Ce-Rh-In compound CeRhIn5 (P4/mmm) by r2SCANh → spin moment of Ce 1.01 μB [experiment: ordered moment 0.59 μB (tetragonal HoCoGa5-type, single crystal, for Ce, neutron diffraction refinement)]